| formula | symmetry | measured | method | remark | atomic volume [Å3/atom] |
|---|---|---|---|---|---|
| CsLiTlBi | R3m | - | hybrid DFT (HSE06) | - | 38.1 |
| Pd2Ge2S4TeSe | Cm | - | rev-vdW-DF2 | - | 23.4 |
| strontium lead sulfide Sr4PbS5 | I4/m | - | hybrid DFT (HSE06) | - | 27.4 |
| mercury strontium zinc oxide Hg4Sr3ZnO8 | R-3m | - | DFT (r2SCAN) | - | 18.3 |
| tantalum tungsten silicide TaWSi4 | P4/mmm | - | SOGGA | - | 13.7 |
| Y-Al-Co-Ir compound Y2AlCo2Ir | C2/m | - | SCAN+rVV10 | - | 16.1 |
| ZrHfS2Se2 | Pm | - | r2SCAN+D3(BJ) | - | 24.0 |
| Ag-Pd compound Ag3Pd5 | Imm2 | - | DFT (r2SCAN) | - | 15.7 |
| Ti2FeIr2PdZnGa | I212121 | - | MACE-MPA-0 (machine-learned potential) | - | 14.1 |
| TcTlCsFCl5 | Imm2 | - | DFT (r2SCAN) | - | 27.3 |
| Ta-Cu-Au-Zn compound Ta3Cu2AuZn6 | Cmmm | - | HSE12s+SOC | - | 15.1 |
| KO | Cmce | volume 19.10 Å³/atom (diffraction) | MACE-MPA-0+D3(BJ) (machine-learned potential) | - | 19.2 |
| CdLiAgSiS4 | I-4 | - | DFT (r2SCAN) | - | 21.3 |
| NbBSe | R-3m | - | rev-vdW-DF2 | - | 15.0 |
| indium bismuth selenide In3BiSe | P21/m | - | PET-OMAD-S (machine-learned potential) | - | 29.1 |
| beryllium iron silicide BeFeSi | I4mm | - | DFT (PBEsol) | doubtful: it relaxed to a cell whose proportions differ from the given one's by over 8% | 9.5 |
| CrB-type VB | Cmcm | volume 9.16 Å³/atom (295 K, diffraction) | PET-OMAD-S (machine-learned potential) | - | 8.9 |
| Sn2SiGe3Se12 | P1 | - | DFT (PBEsol) | - | 27.4 |
| Y-Pt-Al-Ga compound YPt5AlGa | Fmm2 | - | PET-OMAD-S (machine-learned potential) | - | 15.6 |
| Al7BSb8 | Imm2 | - | hybrid DFT (HSE06) | - | 29.3 |
| beryllium zinc sulfide BeZnS2 | Cm | - | PET-OMat-S (machine-learned potential) | - | 17.1 |
| Zr4ZnGaC2 | P-6m2 | - | SevenNet-l3i5 (machine-learned potential) | - | 17.1 |
| FeSi2 | Fm-3m | FeSi2 (P4/mmm): volume 12.47 Å³/atom (diffraction) | DFT (r2SCAN) | - | 12.7 |
| Ag2ZnGeSe4 | C2 | - | DFT (r2SCAN) | - | 24.8 |
| zirconium telluride ZrTe2 | C2/m | - | DFT (r2SCAN) | - | 27.2 |
| Zn3Hg3S4Te2 | Cm | - | Stillinger-Weber (force field) | - | 25.2 |
| Zr2Ti3C4N | Immm | - | PET-OMat-S (machine-learned potential) | - | 11.3 |
| MgSO4 | I41/amd | MgSO4 (Pnma): volume 11.30 Å³/atom (4 K, diffraction) | MACE-MPA-0+D3(BJ) (machine-learned potential) | - | 10.1 |
| europium hydride EuH2 | Pnma | volume 14.20 Å³/atom (diffraction) | DFT (PBEsol) | - | 12.4 |
| francium iridium fluoride Fr3IrF6 | Fm-3m | - | PET-MAD-S 1.6 (machine-learned potential) | - | 22.7 |
| nickel gold indium antimonide Ni2AuInSb | P3m1 | - | r2SCAN+rVV10 | - | 16.7 |
| Mo-Mn-V-Co compound Mo2MnV2Co | C2/m | - | DFT (PBEsol) | - | 12.7 |